Experimentally, Cu2ZnGeS2Se2 (alloy, I-4) has a band gap of 1.69 eV (film, external quantum efficiency edge). According to r2SCAN+D3(BJ), orthorhombic Cu2ZnGeS2Se2 [Fmm2, orthorhombic] has a calculated widest gap near the Fermi level of 0.462 eV and a calculated gap between filled and empty levels of 0.462 eV.

At the PET-MAD-S 1.6 (machine-learned potential) level, tetragonal MgIr4 [I4/m, tetragonal] shows a volume of 14.4 Å³/atom.

According to HSE06 hybrid DFT, tetragonal ordered BaSe0.5Te0.5 [P4/mmm, tetragonal] has a calculated smallest direct gap of 2.491 eV.

At the r2SCAN+D4 level, the (100) tetragonal Cs2TeCl4Br2 surface [I4/mmm, tetragonal] (t_film = 7.5 Å) shows an ionization potential of 6.57 eV.

At the r2SCAN meta-GGA level, orthorhombic In5AlAs3Sb3 [Amm2, orthorhombic] shows a density of states within about 0.4 eV of the Fermi level of 0.319 states/eV per atom.

According to r2SCAN meta-GGA, orthorhombic FeRu3Al12 [Amm2, orthorhombic] has a volume of 16.7 Å³/atom.

At the WC level, the (101) tetragonal Ti3Ru2Cu surface [P4/mmm, tetragonal] (t_film = 8.7 Å) (remark: doubtful: it includes the strain energy of another functional's geometry) shows a surface energy of 2.74 J/m2.

At the r2SCAN meta-GGA level, the (10-10) trigonal Y3As2Bi surface [P-3m1, trigonal] (t_film = 10.7 Å) shows a work function of 3.81 eV.